[PBE+D3] InGaNSb [Pmn2_1]: density of states within about 0.2 eV of the Fermi energy = 0.267 states/eV per atom
[PET-OMAD-S (machine-learned potential)] CdSbSnI [Pmmn]: mean atomic volume = 29.5 Å3/atom
[MACE-MPA-0+D3(BJ) (machine-learned potential)] bayerite H3AlO3 [P21/c], -2% biaxial strain in the (100) plane: mean atomic volume = 7.0 Å3/atom
[PBE+D4] MgCd3Zn2S6 [P3m1] (remark: doubtful: it includes the strain energy of another functional's geometry): formation energy per atom = -0.88 eV/atom
[revPBE] GaAlP2 [P-4m2], -1% biaxial strain in the (001) plane: electron band mass = 0.48 m_e
[GGA-PBEsol] La5Bi3 [P6_3/mcm]: formation energy per atom = -0.86 eV/atom
[PET-OMAD-S (machine-learned potential)] GaAs (remark: without LO-TO splitting): ω_max(Γ) = 255 cm^-1; vs experiment: highest zone-centre phonon 267.5 cm⁻¹ (zone-centre TO phonon)
[HSE] YLuO3 [P3m1], ε_biax = +2.4% in the (0001) plane: theoretical energy gap = 5.70 eV
[PET-MAD-S 1.6 (machine-learned potential)] Hf3PtS8 [R-3m]: stiffness matrix element C44 = 20.09 GPa, Poisson's ratio ν_H in the Hill approximation = 0.255, longitudinal sound velocity v_l (polycrystalline) = 3.675 km/s, transverse elastic wave velocity in the polycrystal = 2.108 km/s, Debye temperature from elastic constants = 247.7 K
[MACE-MPA-0 (machine-learned potential)] TlCu2Br3 [Cmcm]: mean atomic volume = 29.2 Å3/atom
[PBE+U] Eu3CrB7 [Cmcm]: maximum spin magnetic moment on a single atom = 6.660 μ_B
[r²SCAN+rVV10] LaAl4 [I4/mmm]: theoretical energy gap = 0.00 eV
[GGA-PBE] InGaAlN3 [P3m1], -0.75% biaxial strain in the (0001) plane: ΔE vs. the undeformed cell = 1.619 meV per atom, average of the two in-plane principal stresses (tension taken as positive) = -2.601 GPa
[GGA-PBE] In2BAlN4 [Pm]: ⟨d_NN⟩ (B site, 4-fold coordination) = 1.769 Å
[LAK] Y2InGaO6 [R3], P = 8 GPa: electron band mass = 0.38 m_e
[RPBE] Fe2IrPd [P4/mmm], +1.6% biaxial strain in the (001) plane: theoretical energy gap = 0.00 eV
[vdW-DF2] bulk Janus 3R-MoSSe: mean atomic volume = 21.9 Å3/atom
[LDA] CoGa3 [P4_2/mnm], uniaxial [001] strain of -1.5%, laterally clamped (remark: doubtful: the average over energy may be far from the value at the Fermi level itself, and can even change the other way): density of states within about 0.4 eV of the Fermi energy = 0.323 states/eV per atom
[PET-MAD-S 1.6 (machine-learned potential)] rock salt ScP [Fm-3m] (remark: without LO-TO splitting): ω_max(Γ) = 291 cm^-1
[GGA-PBEsol] omeiite (OsAs2) [Pnnm] (remark: without LO-TO splitting): ω_max(Γ) = 322 cm^-1
[TASK] O3-NaCoO2 [R-3m], uniaxial strain ε = +3% along [1-100] (remark: doubtful: the result may have an error that comes from the set-up or the analysis): hole conductivity effective mass (directional harmonic mean) = 4.516 m_e
[PET-MAD-S 1.6 (machine-learned potential)] Na6CTe [P-6m2] (remark: without LO-TO splitting): ω_max(Γ) = 342 cm^-1
[PET-OMAD-S (machine-learned potential)] MgHfSb2 [R-3m]: formation energy per atom = -0.37 eV/atom
[GGA-PBE] TaO2, two-dimensional (2D) nanosheet: lowest optical-branch frequency at the BZ center (negative for an imaginary mode) = 311.8 cm^-1
[r²SCAN] Ti2NbVN4 [C2/m], +0.8% biaxial strain in the (100) plane: mean atomic volume = 9.8 Å3/atom
[GGA-PBE] Hf2TiC2N [P3m1], constrained to the Hf2ZrC2N lattice: density of states within about 0.2 eV of the Fermi energy = 0.235 states/eV per atom, intraband plasma frequency ω_p (isotropic average) = 4.500 eV, ω_p (basal plane) = 4.890 eV, c-axis unscreened plasma energy = 3.596 eV, orientationally averaged ρλ figure of merit = 15.78 10⁻¹⁶ Ω m², bulk resistivity × MFP, basal plane = 13.37 10⁻¹⁶ Ω m²
[LAK] L21 TiCo2Sn, P = 3 GPa: mean Fermi velocity ⟨v_F⟩ = 4.530 10⁵ m/s, maximum spin magnetic moment on a single atom = 1.377 μ_B; vs experiment: TiCo2Sn (Fm-3m) at ambient pressure: ordered moment 1.03 μB (for Co, Moment per Co)
[GGA-PBE] L12 MnPt3 [Pm-3m], spins ferromagnetic: magnetic moment = 1.05 μB/atom; vs experiment: MnPt3 (Cu3Au type, Pm-3m): saturation moment per atom 1.01 μB (0 K, ordered state)
[PET-OMat-S (machine-learned potential)] ordered W0.5Mo0.5N [P-3m1], (0001)-plane biaxial strain: +3%, cell clamped out of plane: ΔE vs. the undeformed cell = 41.19 meV per atom, average of the two in-plane principal stresses (tension taken as positive) = 20.02 GPa
[LDA] AlBAs2 [Amm2]: density of states within about 0.4 eV of the Fermi energy = 0.312 states/eV per atom
[GGA-PBEsol] Sr2TiHfO6 [I4/m] (remark: without LO-TO splitting): ω_max(Γ) = 819 cm^-1
[MACE-MPA-0 (machine-learned potential)] SnTiSe4 [I-4] (remark: without LO-TO splitting): ω_max(Γ) = 258 cm^-1